BeZn3SeTe2S [Pmm2]
functional: DFT-HSE06
volume: 23.5 Å³ per atom

NiGaO3 [P63/mmc]
functional: DFT-HSE06
volume: 10.0 Å³ per atom

YZnNiGe2 [I-4m2, #119]
functional: PET-OMat-S (machine-learned potential)
volume: 17.1 Å³ per atom

AgSb3 [P4/mmm, #123]
functional: DFT-PBEsol
volume: 24.1 Å³ per atom

Mn2ZnGaGe2 [Cmcm, #63]
functional: DFT-PBEsol
volume: 14.3 Å³ per atom

BAl3Sb4 [R3m, #160]
functional: DFT (LDA)
volume: 25.7 Å³ per atom

half-Heusler TaIrGe, -1% biaxial strain parallel to (110)
functional: rSCAN
volume: 17.6 Å³ per atom

YCuS2 [R-3m]
functional: DFT-r2SCAN
volume: 25.4 Å³ per atom
measured: YCuS2 (Pnma): volume 21.06 Å³/atom (diffraction)